First-principles data

Calculations on barium calcium platinum oxide (BaCaPt3O8) (R3m) with SevenNet-0 (machine-learned potential) yield a volume of 14.8 Å³ per atom.
With rVV10, we obtain for AlCu intermetallic (R-3m) (uniaxial [0001] strain of +2.4%) a volume of 14.0 Å³ per atom. As measured, unstrained AlCu (C2/m) has a volume of 14.03 Å³/atom (diffraction).